Simulation summary

Task: estimate the HSE06+D3(BJ) result for P substituting for S (next to 3 Sn) in HfSnS2Se2 (space group C2/m) (1 in 8) (remark: doubtful).
Answer: calculated largest Eg near the Fermi energy 0.653 eV, total spin moment per cell 1 μ_B and largest single-site spin moment (m_max) 0.232 μ_B

Q: What does HSE give for ST12 germanium?
A: The calculated largest Eg near the Fermi energy is 0.982 eV and the calculated HOMO-LUMO energy gap ΔEHL is 0.982 eV.

Q: What does HSE give for a neutral arsenic vacancy (VAs) (site 1 of 3) in GaAl5P3As3 (space group Pm) (supercell size: 24 atoms) (remark: doubtful)?
A: The calculated largest Eg near the Fermi energy is 0.684 eV, the total spin moment per cell is 0.500 μ_B and the largest single-site spin moment (m_max) is 0.052 μ_B.

Q: What does HISS give for ordered SnS1.2Se0.8 (space group P3m1)?
A: The calculated largest Eg near the Fermi energy is 1.552 eV and the calculated HOMO-LUMO energy gap ΔEHL is 1.552 eV.
Experimentally, SnS1.2Se0.8 (alloy, P-3m1) has an optical gap of 1.71 eV (300 K, piezoreflectance).

Q: What does DD-RSH-CAM give for a neutral magnesium vacancy (VMg) in RbMgSb (space group P4/nmm) (supercell size: 48 atoms)?
A: The calculated largest Eg near the Fermi energy is 1.251 eV, the total spin moment per cell is 2 μ_B and the largest single-site spin moment (m_max) is 0.200 μ_B.

Task: estimate the GGA-PBEsol result for Zn substituting for Mg in MgCdS2 (space group P-4m2) (1 in 8).
Answer: calculated largest Eg near the Fermi energy 1.943 eV and calculated HOMO-LUMO energy gap ΔEHL 1.943 eV

Q: What does DD-r2SCANH give for lutetium on the lanthanum site (LuLa) (site 1 of 2) in ordered LaTa0.5Nb0.5O4 (space group P2) (1-in-4 replacement)?
A: The calculated largest Eg near the Fermi energy is 5.770 eV and the calculated HOMO-LUMO energy gap ΔEHL is 5.770 eV.

Task: estimate the LDA result for zirconium on the scandium site (ZrSc) (site 1 of 3) in Sc2S3 (discandium trisulfide) (space group R-3) (1-in-12 replacement).
Answer: calculated largest Eg near the Fermi energy 0.931 eV and calculated HOMO-LUMO energy gap ΔEHL 0.000 eV
In experiments on undoped Sc2S3 (Fddd), the band gap is 2.8 eV.

Task: estimate the HSE result for a neutral oxygen vacancy (Vac_O) (next to 1 V) in SrV2O5 (space group P21/m) (supercell size: 32 atoms).
Answer: calculated largest Eg near the Fermi energy 2.312 eV, calculated HOMO-LUMO energy gap ΔEHL 2.312 eV, total spin moment per cell 2 μ_B and largest single-site spin moment (m_max) 1.962 μ_B

Task: estimate the r²SCAN result for In substituting for Ge in GeS2 (space group I-42d) (1 in 16) (remark: doubtful: the moment doesn't fit the electron count, so bands are partly filled on this k-mesh).
Answer: calculated largest Eg near the Fermi energy 2.851 eV and calculated HOMO-LUMO energy gap ΔEHL 0.000 eV
As measured, undoped GeS2 (phase not stated) has a band gap of 3.4 eV.

Task: estimate the RS-DDH result for a neutral chlorine vacancy (VCl) (2-fold site) in KMgCl3 (potassium magnesium trichloride) (space group P4/mbm) (supercell size: 40 atoms).
Answer: calculated largest Eg near the Fermi energy 4.699 eV, calculated HOMO-LUMO energy gap ΔEHL 2.449 eV, total spin moment per cell 1 μ_B and largest single-site spin moment (m_max) 0.056 μ_B

Task: estimate the DD-r2SCANH result for a neutral Ga vacancy (site 4 of 5) in In2Ga5AlP8 (space group P3m1) (48-atom cell) (remark: doubtful: the moment doesn't fit the electron count, so bands are partly filled on this k-mesh).
Answer: calculated largest Eg near the Fermi energy 0.681 eV, calculated HOMO-LUMO energy gap ΔEHL 0.000 eV, total spin moment per cell 1.996 μ_B and largest single-site spin moment (m_max) 0.341 μ_B

Task: estimate the PBEsol+D3(BJ) result for iodine on the tellurium site (ITe) in BeZn3Te4 (space group I-42m) (1-in-16 replacement).
Answer: calculated largest Eg near the Fermi energy 1.543 eV and calculated HOMO-LUMO energy gap ΔEHL 0.000 eV

Task: estimate the HSE result for a neutral native phosphorus interstitial (P_i) in Ga6NP5 (space group C222) (supercell size: 24 atoms).
Answer: calculated largest Eg near the Fermi energy 0.988 eV, calculated HOMO-LUMO energy gap ΔEHL 0.988 eV, total spin moment per cell 1 μ_B and largest single-site spin moment (m_max) 0.140 μ_B

Q: What does HSE give for a neutral Zn vacancy (next to 3 S and 1 Te) in Mg2Zn4S5Te (space group P3) (36-atom cell)?
A: The calculated largest Eg near the Fermi energy is 2.345 eV, the calculated HOMO-LUMO energy gap ΔEHL is 0.558 eV, the total spin moment per cell is 2 μ_B and the largest single-site spin moment (m_max) is 0.441 μ_B.

Q: What does r²SCAN give for a neutral gallium vacancy (VGa) (site 1 of 4) in GeGa4Se7 (space group Pc) (supercell size: 48 atoms)?
A: The calculated largest Eg near the Fermi energy is 1.304 eV and the calculated HOMO-LUMO energy gap ΔEHL is 0.087 eV.

Task: estimate the HSE result for a neutral tellurium vacancy (VTe) (site 3 of 4) in SnGe5Te6 (space group Pm) (supercell size: 24 atoms).
Answer: calculated largest Eg near the Fermi energy 0.358 eV and calculated HOMO-LUMO energy gap ΔEHL 0.000 eV

Task: estimate the HISS result for a neutral native cesium interstitial (Cs_i) in Cs2NaMnH6 (space group P-3m1) (supercell size: 60 atoms) (remark: doubtful).
Answer: calculated largest Eg near the Fermi energy 2.649 eV

Task: estimate the HISS result for MgPdCuO4 (space group Imma).
Answer: calculated largest Eg near the Fermi energy 2.558 eV, calculated HOMO-LUMO energy gap ΔEHL 2.558 eV and largest single-site spin moment (m_max) 0.783 μ_B

Task: estimate the MGGAC result for Y3ScO6 (space group R-3).
Answer: calculated largest Eg near the Fermi energy 5.441 eV and calculated HOMO-LUMO energy gap ΔEHL 5.441 eV

Q: What does r²SCAN give for S substituting for O (site 7 of 9) in Y2Sc4O9 (space group Cm) (3.7% S)?
A: The calculated largest Eg near the Fermi energy is 3.244 eV and the calculated HOMO-LUMO energy gap ΔEHL is 3.244 eV.

Task: estimate the RS-DDH result for tantalum on the scandium site (TaSc) in thortveitite (scandium pyrosilicate) (space group C2/m) (1-in-6 replacement).
Answer: calculated largest Eg near the Fermi energy 4.557 eV, calculated HOMO-LUMO energy gap ΔEHL 2.575 eV, total spin moment per cell 2 μ_B and largest single-site spin moment (m_max) 1.030 μ_B

Q: What does HSE give for Cd substituting for In in In2Ga4As3Sb3 (space group P31m) (1 in 6)?
A: The calculated largest Eg near the Fermi energy is 0.354 eV and the calculated HOMO-LUMO energy gap ΔEHL is 0.000 eV.

Task: estimate the B1WC result for cadmium on the aluminum site (CdAl) in GaAlS2Se (space group Cm) (1-in-6 replacement).
Answer: calculated largest Eg near the Fermi energy 1.894 eV, calculated HOMO-LUMO energy gap ΔEHL 0.654 eV, total spin moment per cell 1 μ_B and largest single-site spin moment (m_max) 0.406 μ_B